Within revTPSS, B2 CoAl (at a pressure of 2.5 GPa) (remark: doubtful) is found to have a mean magnitude of the group velocity on the Fermi surface of 2.979 10⁵ m/s.

Within LDA, 1T'-MoTe2 (under uniaxial strain of -1% in the [010] direction) is found to have a density of states within about 0.4 eV of the Fermi energy of 0.358 states/eV per atom.

Within WC, Nb3V3S8 (Pm) (+2.4% equibiaxial strain in (100), other strain components zero) is found to have a density of states within about 0.4 eV of the Fermi energy of 0.532 states/eV per atom.

rock-salt SiC (Fm-3m) (+1% biaxial strain in the (001) plane) was studied in r²SCAN, where its density of states within about 0.2 eV of the Fermi energy equals 0.136 states/eV per atom.

Within r²SCAN, HfZr3O8 (Pm-3m) is found to have a mean atomic volume of 11 Å^3/atom.

HgZnSSe (P3m1) was studied in GGA-PBE, where its mean atomic volume equals 25 Å^3/atom.

Ga4Cl7 (R-3m) was studied in LDA, where its conduction-band effective mass equals 0.70 m0.

W5MoN6 (P-6m2) (at a pressure of 20 GPa) was studied in GGA-PBE, where its volumetric change equals -4.794 %.

Cu3Ag3Sn2 (P4mm) (-1.5% isotropic strain within the (001) plane) was studied in r²SCAN (remark: doubtful), where its elastic strain energy equals 1.251 meV/atom.

Within MACE-MPA-0 (machine-learned potential), In4NAsSb2 (R3m) is found to have a mean atomic volume of 29 Å^3/atom.

TaP (P-6m2) (keeping the MoP lattice) was studied in PET-MAD-S 1.6 (machine-learned potential) (remark: without LO-TO splitting), where its highest-frequency Γ mode without LO–TO splitting equals 429 cm-1. Experiment gives unstrained TaP (I41md) a highest zone-centre phonon of 411 cm⁻¹ (single crystal, Raman at room temperature).

In6P5As (C222) (+2.4% isotropic strain within the (001) plane) was studied in GFN1-xTB (tight binding), where its elastic strain energy equals 6.767 meV/atom and its average in-plane stress (σxx + σyy)/2 (tensile > 0) equals 1.674 GPa.